DFT results

We ran rVV10 on Ge2SSe (space group Pmc21) and found that its a is 3.833 Å, its cell length b is 4.483 Å, its c-axis length is 11.03 Å, its calculated density is 4.489 g/cm3 and its avg. NN distance rNN is 2.513 Å.
When AgCuS3Th (space group Cmcm, #63) is calculated with PBEsol, the εs is 20.1.
We ran mBJ on O3PbZr (space group Amm2, #38) (+1.12% shear strain between [001] and [010]) and found that its theoretical VBM–CBM gap is 3.74 eV.
When Na3InF6 (space group Fm-3m) (at 5 GPa) is calculated with optB86b-vdW, the theoretical smallest direct gap is 5.188 eV.
When Sn2Sb2Se5 (space group Cm) (-2% uniaxial strain along [100]) is calculated with HSE06, the theoretical VBM–CBM gap is 0.00 eV.
We ran PET-OMat-S (machine-learned potential) on Al2STe (space group Fmmm, #69) and found that its cell volume per atom is 25.5 Å^3/atom.
We ran HSE06@PBE on Cs2Pt3S2Se2 (space group Fmm2, #42) (+1.5% uniaxial strain along [100]) and found that its theoretical VBM–CBM gap is 2.40 eV.
When B2BaFe2O7 (space group Cmcm, #63) is calculated with PBE+U, the net magnetization is 0.00 μ_B/atom.
We ran revPBE on InN4Sc2Y (space group I4/mmm, #139) (remark: doubtful) and found that its hole conductivity effective mass (directional harmonic mean) is 0.531 m_0.
We ran PBE+U on cubic perovskite O3PbTi (started as Pmmm) and found that its Hill shear modulus is 91.91 GPa, its Hill Young's modulus EH is 233.6 GPa, its relative total energy (P4mm phase taken as zero) is 28.11 meV per atom, its Poisson's ratio νH in the Hill approximation is 0.271 and its polycrystalline longitudinal elastic wave velocity vl is 6.043 km s⁻¹. Experimentally, O3PbTi (P4mm) has a Young's modulus of 81 GPa (298 K). Experimentally, O3PbTi (phase not stated) has a Poisson's ratio of 0.2 (approximate, ceramic with O3PbTi main phase).
When Ga2S2Se (space group P-3m1, #164) (at 2 GPa) is calculated with LDA, the density of electronic states g(E) within roughly 0.2 eV on either side of the Fermi level is 0.442 states/eV per atom.
We ran PBEsol on Al2As5Ga4Sb (space group Pm, #6) and found that its frequency of the lowest Γ-point optical mode (negative values denote imaginary frequencies) is 48.38 cm-1.
When CSi3 (space group P-4m2, #115) is calculated with PET-OMAD-S (machine-learned potential), the cell volume per atom is 14.6 Å^3/atom.
When C2Ta3W (space group P-3m1, #164) (P-3m1 order with 25% unlike pairs) is calculated with PBE, the density of electronic states g(E) within roughly 0.4 eV on either side of the Fermi level is 0.313 states/eV per atom.
We ran PET-MAD-S 1.6 (machine-learned potential) on YSc (space group P-6m2) (-2.4% biaxial strain in the (0001) plane) and found that its frequency of the lowest Γ-point optical mode (negative values denote imaginary frequencies) is 107.6 cm-1.
When Al2InN4Sc (space group P3m1, #156) (at 9 GPa) is calculated with PBE, the cell volume per atom is 12.3 Å^3/atom.
We ran CHGNet 0.3.0+D3(BJ) (machine-learned potential) on alpha-Bi2O3 (space group P2_1/c, #14) (remark: doubtful: it relaxed to a cell whose proportions differ from the given one's by over 8%) and found that its cell volume per atom is 16.1 Å^3/atom. In the lab, it shows a volume of 16.51 Å³/atom (diffraction).
When ScSi2V (space group Pmn2_1, #31) is calculated with PET-OMat-S (machine-learned potential), the frequency of the lowest Γ-point optical mode (negative values denote imaginary frequencies) is 157.1 cm-1.
We ran PBEsol on Ge2NaZn2 (space group I4/mmm, #139) (+2% uniaxial strain along [001]) and found that its avg. transverse strain εT is -0.456 %.
When rock-salt ClLi (space group Fm-3m, #225) (+1% uniaxial strain along [111]) is calculated with r²SCAN, the a is 5.128 Å, the calculated density is 2.088 g/cm3 and the avg. transverse strain εT is -0.195 %. In experiments on unstrained ClLi (Fm-3m), the density is 2.07 g/cm³ (theoretical density). In experiments on unstrained ClLi (rock-salt (B1), Fm-3m), a = 5.13 Å (298 K).
We ran PBE+D3 on a two-dimensional crystal of BiClTe (-1.6% uniaxial strain along a shortest lattice vector) and found that its strain energy Es is 1.231 meV per atom and its uniaxial stress (tension positive) is -0.487 N/m.
When In2S2Se (space group P-3m1, #164) is calculated with RPBE, the density of electronic states g(E) within roughly 0.2 eV on either side of the Fermi level is 0.329 states/eV per atom.
We ran PBEsol on Al8Cu2RhTi (space group P422, #89) and found that its theoretical VBM–CBM gap is 0.00 eV.
When gray Se (-0.75% uniaxial strain along [11-20]) is calculated with HSE06@PBE, the theoretical VBM–CBM gap is 1.49 eV. When unstrained Se (P3121) is measured, the band gap is 1.8 eV (298 K).
When S2W (space group P6_3/mmc, #194) (+3% shear strain between [11-20] and [0001]) is calculated with PBE+D3(BJ) (remark: doubtful), the conduction-band effective mass is 0.50 m_0.
We ran SevenNet-0 (machine-learned potential) on Co6FeMn (space group P4/mmm, #123) (remark: without LO-TO splitting) and found that its top zone-centre optical mode is 221 cm-1.
We ran revTPSS on beta-Br4Ge (at 2 GPa) (remark: doubtful) and found that its hole conductivity effective mass (directional harmonic mean) is 1.028 m_0.
We ran PBE on TaVO5 (space group Pmm2) (+3% shear strain between [010] and [001]) and found that its hole conductivity effective mass (directional harmonic mean) is 2.823 m_0, its strain energy Es is 2.039 meV per atom and its shear stress τ is 1.627 GPa.
We ran r²SCAN on LaRbS2 (space group R-3m, #166) and found that its cell volume per atom is 30.8 Å^3/atom. In the lab, LaRbS2 (R-3m) shows a volume of 30.54 Å³/atom (293 K, diffraction).
When BC2N (space group P2221) (at 6 GPa) is calculated with PBE, the a is 3.583 Å, the cell length b is 3.632 Å, the c-axis length is 3.589 Å, the calculated density is 3.473 g/cm3, the avg. NN distance rNN is 1.548 Å and the shortest center-to-vertex distance in the C coordination polyhedron is 1.534 Å.
We ran PBEsol on CsRbPtI6 (space group F-43m) (-2.4% biaxial strain in the (111) plane, other dimensions held) and found that its strain energy Es is 4.870 meV per atom and its mean in-plane stress σ∥ (positive = tensile) is -0.898 GPa.
When a two-dimensional crystal of BiSbSe3 is calculated with SCAN, the electron affinity is 4.88 eV.